Simulation summary

| crystal | space group | case | functional | remark | result | observed |
|---|---|---|---|---|---|---|
| double perovskite Sr2CaTeO6 | - | - | HSE06 | - | computed minimum direct band gap 5.57 eV; computed SOC-corrected band gap 5.48 eV | band gap 3.75 eV (monoclinic double perovskite, ceramic, UV-vis diffuse reflectance) |
| La2GeS | I4_1/amd | - | r²SCAN | - | B_0 67 GPa | - |
| Ni3In2Se2 shandite(0001) surface | - | - | RPBE | on (0001), nearest to Ni | RPBE activation energy for H2 dissociation from the gas phase 0.79 eV | - |
| Zr3TaC4 | Pm-3m | - | r²SCAN | - | E_form -0.9 eV atom⁻¹ | - |
| Cu2CdSiTeSe3(111) surface | Cm | - | r²SCAN | - | γ_surf 0.4 J/m² | - |
| Co5Al3 | Cmmm | - | r2SCAN, from the Fermi surface | - | ⟨ħω_p⟩ 4.67 eV | - |
| InSb3Te6 | R-3m | temperature: 300, doping: 20 | r²SCAN | - | n-type Fermi surface complexity factor N_v*K* at 10²⁰ cm⁻³ and 300 K 0.6; complexity factor N_v*K* at a hole doping level of 10²⁰ cm⁻³ and T = 300 K 10.2; p-type PF_best/PF_worst at 300 K and the optimal doping for the best axis 2.1; two-signed thermopower at 300 K 0.0 uV/K | - |
| Ba3V2O8 | R-3m | - | r2SCAN+rVV10 | - | B_0 84 GPa | - |
| Ba3SeO6(10-14) surface | R-3 | - | r²SCAN | - | γ_surf 0.7 J/m² | - |
| ScCu17Ag | R3m | - | r²SCAN | - | B_0 138 GPa | - |
| ZrNi2Si2 | P4/nmm | no spin | r²SCAN | - | calculated density 6.51 g/cm³; cohesive energy of the solid 5.70 eV atom⁻¹; density of states at the Fermi level 0.358 per eV per atom | - |
| RbHgSbSe3(111) surface | P2_1/c | - | r2SCAN+rVV10 | - | γ_surf 0.3 J/m² | - |
| ZnAlSbTe | R3m | neutral Te monovacancy (VTe), Te-rich | r2SCAN+rVV10 | - | energy of formation 3.1 eV | - |
| LiHf3N4 | Pm-3m | - | r²SCAN | - | B_0 256 GPa | - |
| Na2GeSe3 | P2_1/c | - | r2SCAN+rVV10 | - | volume per atom 26 Å³/atom | - |
| SrCaSmBiO6 | Pc | - | r2SCAN+rVV10 | - | volume per atom 14 Å³/atom | - |
| YPd5P | P4/mmm | - | r²SCAN | - | B_0 154 GPa | - |
| CaTiTeO6 | P312 | - | HSEsol | - | E_form -2.4 eV atom⁻¹ | - |
| K3AgSn3Se8 | P4/nbm | - | r2SCAN+rVV10 | - | B_0 22 GPa | - |
| CaLa4Si3O13 | P6_3 | - | r2SCAN+U, at the ground state's structure | - | estimated energy of the trivalent cerium 5d state below the bottom of the conduction band 0.81 eV | - |
| Rb3PbF6 | P2_1/c | - | r²SCAN | - | E_form -2.7 eV atom⁻¹ | - |
| CaLa2Te4 | I-42d | - | HSE06 | - | computed minimum direct band gap 1.85 eV; computed SOC-corrected band gap 1.54 eV | - |
| LiTl7S8O24F8 | Cm | - | HSE06 | - | volume per atom 18 Å³/atom | - |
| Sr3Zr2O7 | Ccce | - | HSE06 | - | computed minimum direct band gap 5.48 eV | - |
| ordered AgIn0.5Al0.5O2 | P-3m1 | - | r²SCAN | - | shear modulus of elasticity 39 GPa; elastic modulus 107 GPa | - |
| Ti3GeO8 | C222 | - | r²SCAN | no self-trapped carrier was found | self-trapping energy E_ST for electrons 0.00 eV | - |
| PbSb2O6 | P-31m | - | r²SCAN | - | computed bandgap 2.6 eV | band gap 3.54 eV (powder, UV-vis diffuse reflectance) |
| MnPd4Al3(01-18) surface | R-3m | - | r²SCAN | - | work function 4.7 eV | - |
| Zr(HPO3)2 | P-3m1 | - | HSE06 | - | computed bandgap 6.1 eV | - |
| BaLu2O4 | Pnma | - | HSE06 | - | computed minimum direct band gap 4.69 eV; computed SOC-corrected band gap 4.66 eV | - |
| Ca2In2S5 | P-3m1 | - | rev-vdW-DF2 | - | calculated density 3.45 g/cm³; decomposition energy (negative if stable) 31 meV/atom | - |
| W2N3 | Cm | F at an interstitial site (F_i) | r²SCAN | - | binding energy of a single interstitial F atom -1.31 eV; lattice volume expansion due to a single fluorine interstitial 9.3 Å³; total magnetic moment of the cell with one extra F atom relative to the pristine cell 0.00 Bohr magnetons | - |